Simulation summary

formula & symmetry & theory & result & experiment \\
\hline
SrCaO2 & R-3m & hybrid DFT (HSE06) & calculated minimum direct energy gap 5.19 eV; calculated band gap in the presence of spin-orbit coupling 4.92 eV & - \\
BiMg$_{2}$FeO$_{6}$ & R3 & hybrid DFT (HSE06) & calculated minimum direct energy gap 2.69 eV; calculated band gap in the presence of spin-orbit coupling 2.69 eV & - \\
PbHfO$_{3}$ (lead hafnate) & Amm2 & hybrid DFT (HSE06) & calculated minimum direct energy gap 3.94 eV & PbHfO3 (perovskite, Pbam): band gap 3.4 eV (optical measurement) \\
Sr$_{2}$Hf$_{3}$O$_{8}$ & C2/m & B3LYP & calculated minimum direct energy gap 6.37 eV; theoretical density 6.88 g/cm^3; energy above the convex hull of competing phases 37 meV per atom & - \\
Ag$_{2}$InGaS$_{4}$ & I$\bar{4}$ & hybrid DFT (HSE06) & calculated minimum direct energy gap 1.85 eV; calculated band gap in the presence of spin-orbit coupling 1.84 eV; theoretical density 4.71 g/cm^3; energy above the convex hull of competing phases 0 meV per atom & - \\
Be$_{2}$GeSiN$_{4}$ & I$\bar{4}$ & DFT (r2SCAN) & calculated minimum direct energy gap 4.17 eV & - \\
Zn3WN4 & Pmn21 & r2SCANh & calculated minimum direct energy gap 3.97 eV; calculated band gap in the presence of spin-orbit coupling 3.76 eV; theoretical density 7.45 g/cm^3; energy above the convex hull of competing phases -186 meV per atom & band gap 4.0 eV (powder, diffuse reflectance) \\
Ba2Sb2O7 & Imma & hybrid DFT (HSE06) & calculated minimum direct energy gap 3.21 eV; calculated band gap in the presence of spin-orbit coupling 2.86 eV & - \\
Cd$_{2}$ZnO$_{3}$ & Imm2 & hybrid DFT (HSE06) & calculated minimum direct energy gap 1.27 eV; calculated band gap in the presence of spin-orbit coupling 1.27 eV; theoretical density 6.37 g/cm^3; energy above the convex hull of competing phases 40 meV per atom & - \\
LaBN$_{2}$ & P$\bar{1}$ & hybrid DFT (HSE06) & calculated minimum direct energy gap 3.41 eV & - \\
CsLaZnS$_{3}$ & Cmcm & hybrid DFT (HSE06) & calculated minimum direct energy gap 3.72 eV & - \\
Cd$_{4}$ZnTe$_{5}$ & I$\bar{4}$ & hybrid DFT (HSE06) & calculated minimum direct energy gap 1.69 eV & Cd0.8Zn0.2Te (alloy, F-43m): optical gap 1.57 eV (300 K, transmission cut-on energy, optical transmission) \\
InAsSe$_{3}$ & R3m & hybrid DFT (HSE06) & calculated minimum direct energy gap 1.30 eV & - \\
Ca$_{4}$BiO(BO$_{3}$)$_{3}$ & Cm & hybrid DFT (HSE06) & calculated minimum direct energy gap 4.88 eV & - \\
HgNb$_{2}$O$_{6}$ & Pbcn & hybrid DFT (HSE06) & calculated minimum direct energy gap 4.31 eV & - \\
Li$_{3}$Zn$_{2}$SbO$_{6}$ & C2/m & hybrid DFT (HSE06) & calculated minimum direct energy gap 4.78 eV; theoretical density 5.31 g/cm^3; energy above the convex hull of competing phases 22 meV per atom & - \\